Calculated properties

Crystal; Space group; Method; Volume [Å3/atom]; experiment
NiPtTe2; R3m, no. 160; DFT-PBEsol; 20.9; -
Zn2MgSrRb4F12; I4/mmm, no. 139; DFT-PBEsol; 15.2; -
GaBAl6P8; P1; DFT-PBEsol; 19.1; -
MgZn3O4; Pm-3m; DFT-r2SCAN; 9.6; -
ordered Hf0.25Zr0.75O2; I-42m, no. 121; DFT-PBEsol; 11.0; -
AlB2-type yttrium diboride; -; DFT-r2SCAN; 12.1; volume 11.98 Å³/atom (diffraction)
keatite (SiO2); P43212; Tersoff (force field); 14.7; volume 13.34 Å³/atom (diffraction)
Cu5Ni; P2/m, no. 10; EAM (force field); 11.7; -
ordered Hf0.5Ti0.5O2; I4_1/a, no. 88; PW91; 10.8; -
α-SnO; P4/nmm; DFT (LDA); 16.7; volume 18.13 Å³/atom (296 K, diffraction)
SnCuAg; I4/mmm, no. 139; PET-OMAD-S (machine-learned potential); 17.5; -
aluminum diboride; P6/mmm, no. 191; DFT-PBEsol; 8.5; -